PBE run on monoclinic CdZn3O4 (Pm), biaxially strained by +3% in the (001) plane, cell otherwise fixed (remark: doubtful: the gap is so narrow that the bands may be inverted) finished: direction-averaged hole mass mh (harmonic mean) = 0.193 m_0
PBE+SOC run on rock-salt VC (Fm-3m) finished: density of states at the Fermi energy = 0.535 states/eV per atom, avg. Fermi velocity vF = 4.906 10⁵ m/s
PET-MAD-S 1.6 (machine-learned potential) run on hexagonal ZrMoN2 (P-6m2) finished: bulk modulus = 246 GPa
PBE run on orthorhombic Cs4InVP4 (I222) finished: calculated Eg = 0.23 eV
MACE-MPA-0 (machine-learned potential) run on rhombohedral MgZnSn2O6 (R3) finished: bulk modulus = 147 GPa
HSEsol run on hexagonal RbFeCl3 (P63/mmc) finished: net spin moment = 0.80 μ_B/atom
LAK run on tetragonal W4N3 (I4/mmm) (remark: doubtful: it includes the strain energy of another functional's geometry) finished: enthalpy of formation = 0.18 eV atom⁻¹
PBEsol run on rhombohedral Cu2SnGeO6 (R3) finished: largest single-site spin moment (m_max) = 0.638 μB
PBE run on Ta5MoN6 (P-31m) finished: enthalpy of formation = -0.86 eV atom⁻¹
PBE run on Cr3Ir (Pm-3n) (remark: doubtful) finished: volume = 12.5 Å³/atom; vs experiment: volume = 12.85 Å³/atom (diffraction)
SCAN run on wurtzite aluminium arsenide finished: volume = 22.8 Å³/atom; vs experiment: AlAs (F-43m): volume = 22.67 Å³/atom (diffraction)
PBEsol run on tetragonal Ca2SO (P4/mmm) finished: volume = 18.4 Å³/atom
r2SCAN run on tetragonal Fe13Co3 (P4/mmm) finished: volume = 11.5 Å³/atom
LDA run on trigonal In3Al3N2Sb4 (P3m1) finished: calculated Eg = 0.00 eV
PBE run on monoclinic LaTaO4 (lanthanum orthotantalate) (P2/c), [001]–[010] shear strain: +6.75% (remark: doubtful) finished: me* = 1.79 m_0
PET-OMat-S (machine-learned potential) run on zinc blende ZnS (F-43m), uniaxial strain ∥ [111]: +0.8% finished: strain energy = 0.452 meV/atom, axial stress under uniaxial loading (tensile positive) = 0.902 GPa
PBEsol run on rhombohedral MgZnSi2O6 (R3) finished: wavenumber of the lowest-lying optical phonon at the Brillouin zone centre (negative if imaginary) = 150.0 cm⁻¹
PET-OMat-S (machine-learned potential) run on tetragonal Ru2Co3Ni3 (P-4m2) (remark: without LO-TO splitting) finished: top zone-centre optical mode = 236 cm⁻¹
PBE run on monoclinic ZnNaAgSnSe4 (C2), pressurized to 2 GPa finished: calculated Eg = 0.83 eV
rev-vdW-DF2 run on tetragonal GeSnO2 (P4/nmm) finished: mass density = 5.740 g cm⁻³, mean distance to the closest neighbouring atom = 2.143 Å, lattice parameter a = 3.729 Å, cell length c = 9.290 Å, mean distance d_avg of the 4 nearest atoms from the Ge site = 2.118 Å
r2SCAN run on Ti3SnS8, freestanding sheet finished: ionisation energy = 6.48 eV
r2SCAN+D3(BJ)-ATM run on α-quartz silicon(IV) oxide (P3221), +3% equibiaxial strain in (0001) finished: εs = 4.4; vs experiment: unstrained SiO2 (hexagonal, P3121): static permittivity = 4.5 (at 1 MHz)
GFN1-xTB (tight binding) run on c-boron monoarsenide, -1.6% equibiaxial strain in (001) (remark: without LO-TO splitting) finished: top zone-centre optical mode = 724 cm⁻¹; vs experiment: unstrained BAs (zinc blende, F-43m): highest zone-centre phonon = 698 cm⁻¹ (single crystal, 294 K, Raman spectroscopy)
PBEsol run on hexagonal FeIr2Ni (P-6m2) finished: avg. Fermi velocity vF = 3.261 10⁵ m/s, spin polarization near the Fermi level = 33.06 %, largest single-site spin moment (m_max) = 1.695 μB, unscreened plasma energy averaged over polarisation directions = 6.054 eV, basal-plane Drude plasma energy ħω_p = 6.571 eV, Drude plasma energy ħω_p along the c axis = 4.856 eV